DFT results

Formula	Symmetry	Method	Result	lab value
Ba$_2$FeO$_6$Os	Fm-3m, No. 225	DFT (r2SCAN)	volume 13 Å³/atom	-
BaMgS2	I-42d	HSEsol	energy of formation -1.9 eV/atom	-
CuF$_4$Zn	P2$_1$/c, No. 14	DFT (r2SCAN)	largest atomic moment 0.77 μB; magnetisation 0.00 T; lead of parallel spins over the best other order -1 meV per magnetic atom	-
Cs3VSe4	P21/m	DFT (PBE)	density 3.74 g/cm³; energy above competing phases -139 meV/atom; cohesive energy 3.37 eV/atom	-
In$_2$Po$_4$Ra	P4/nbm, No. 125	DFT (r2SCAN)	calculated least direct gap 0.71 eV	-
MoS$_2$	C2/m, No. 12	r2SCAN+rVV10	net moment 0.0 μB/atom	-
stishovite (O$_2$Si)	P4$_2$/mnm, No. 136	r2SCAN0	energy of formation -3.0 eV/atom	formation enthalpy = -874.4 kJ/mol (stishovite, 298 K)
BiF$_6$Sr	Cmme, No. 67	DFT (r2SCAN)	calculated band gap 0.0 eV	-
Ni4FeO5	I4/m	r2SCAN linear response, Monte Carlo	Néel temperature by linear response 375 K	-
Th2AsON	Cmmm	DFT (r2SCAN)	net moment 0.0 μB/atom	-
CaSe$_4$Ti$_2$	C2/m, No. 12	DFT (r2SCAN)	density 4.63 g/cm³; energy above competing phases 38 meV/atom; cohesive energy 4.68 eV/atom; states at Fermi level 0.24 per eV per atom	-
AsCuNU	P4/nmm, No. 129	DFT (r2SCAN)	density 10.55 g/cm³; energy above competing phases -91 meV/atom; cohesive energy 5.33 eV/atom; states at Fermi level 0.39 per eV per atom	-
LuN$_2$Zr	R-3m, No. 166	DFT (r2SCAN)	net moment 0.0 μB/atom	-
Cs$_2$Fe$_2$O$_9$V$_2$	P-3m1, No. 164	r2SCAN+U	volume 17 Å³/atom	-
BaMnOS	Cmcm, No. 63	r2SCAN+rVV10	net moment 0.0 μB/atom	-
Cl$_2$NbS$_2$	C2/m, No. 12	r2SCAN+rVV10	density 3.50 g/cm³; energy above competing phases -58 meV/atom; cohesive energy 4.39 eV/atom	density = 3.45 g/cm³ (monoclinic, X-ray density)
FeO$_5$Sr$_4$	Pmmm, No. 47	r2SCAN+rVV10	net moment 0.0 μB/atom	-
AlLiSe2	No. 122	DD-r2SCANH with spin-orbit coupling	calculated band gap 4.6 eV	AlLiSe2 (Pna21): band gap = 3.6 eV (powder, optical band gap)
2H-MoTe$_2$	-	DFT (r2SCAN)	volume 27 Å³/atom	volume = 24.96 Å³/atom (diffraction)
IrMoOs	P2$_1$/m, No. 11	DFT (r2SCAN)	energy of formation -0.2 eV/atom	-
Os$_2$Si$_3$Ta$_3$	Cmcm, No. 63	DFT (r2SCAN)	energy of formation -0.5 eV/atom	-
CdO$_3$Po	Pna2$_1$, No. 33	DFT (PBEsol)	volume 14 Å³/atom	-
IrScSi	Pnma, No. 62	DFT (r2SCAN)	energy of formation -1.2 eV/atom	-
KVH3	P63/mmc	DFT (r2SCAN)	largest atomic moment 1.66 μB; magnetisation 0.00 T; lead of parallel spins over the best other order -342 meV per magnetic atom	-